formula; symmetry; case; measured; functional; result
(10-10) YRuCo2Ga4 surface; R-3m; 3.5 Å thick film; -; GGA-PBEsol; "density of states within about 0.2 eV of the Fermi level 0.885 states/eV per atom; spin polarisation near the Fermi level -33.97 %; largest spin moment on one atom 1.230 μB"
MoAl5; P6322; -; -; optB86b-vdW; density of states within about 0.4 eV of the Fermi level 0.201 states/eV per atom
Zr2VAl3; R-3m; neutral Al vacancy, 24-atom cell; -; GGA-PBEsol; "mean outward shift of the defect site's first shell of neighbours -0.060 Å; largest shift of a host atom 0.125 Å"
ScPtIn2; Cmcm; substitutional Ga impurity at the In site (Ga_In), sublattice concentration 1/16; -; HISS; density of states within about 0.4 eV of the Fermi level 0.305 states/eV per atom
CrRu5Al4; P4/mmm; -; -; v2-sregTM; "density of states within about 0.2 eV of the Fermi level 0.712 states/eV per atom; spin polarisation near the Fermi level 18.00 %; largest spin moment on one atom 1.432 μB"
Ti2Ni3Cu; P-3m1; -; -; HSE06 hybrid DFT; theoretical band gap 0.00 eV
Zr4NO; I41md; (110) surface, 8.0 Å film; -; vdW-DF3-opt2; density of states within about 0.2 eV of the Fermi level 1.193 states/eV per atom
(001) iron monoaluminide surface; Imma; 4.1 Å thick film; bulk FeAl (Pm-3m): band gap 0 eV (metallic, no gap); HSE06 hybrid DFT; theoretical band gap 0.00 eV
(11-20) UPt2Sn surface; P6_3/mmc; 10.3 Å thick film; -; DFT-LDA; work function 4.14 eV
Ta3Cr; P4/mmm; -; -; HSE06 hybrid DFT; "density of states within about 0.2 eV of the Fermi level 0.941 states/eV per atom; mean Fermi velocity 5.070 10⁵ m/s"
TiVAl2; -; (100)-cut slab, film thickness ca. 8 Å, Miller indices {110} in the underlying tetragonal lattice, In substitution at the outermost Al positions; -; GGA-PBEsol; magnetic moment 0.01 μB per atom
MoRh4Pt4; I4/mmm; -; -; r2SCAN+SOC; density of states within about 0.2 eV of the Fermi level 0.970 states/eV per atom
In2CuMnS4; I-42m; Re substituting for Mn, 1 in 4; -; GGA-PBEsol; "lattice constant a 5.548 Å; lattice constant c 11.45 Å; mean distance from the doped site to its 4 nearest neighbours 2.234 Å; change in volume per atom 0.877 %"
La3NiAl5; P31m; neutral Ni-on-Al antisite defect (Ni_Al) (9-fold site), 27-atom supercell; -; r2SCAN meta-GGA; "mean outward shift of the defect site's first shell of neighbours -0.085 Å; largest shift of a host atom 0.173 Å"
(101) Rh2PdSi2 surface; P4/mbm; 10.3 Å thick film; -; SevenNet-0 (machine-learned potential); surface energy 1.27 J/m²
ZrTiSe2Te2; -; substitutional Br impurity at the Te site (Br_Te) (site 4 of 4) in a sheet, sublattice concentration 1/12; -; PET-OMAD-S (machine-learned potential); substitution energy -1.16 eV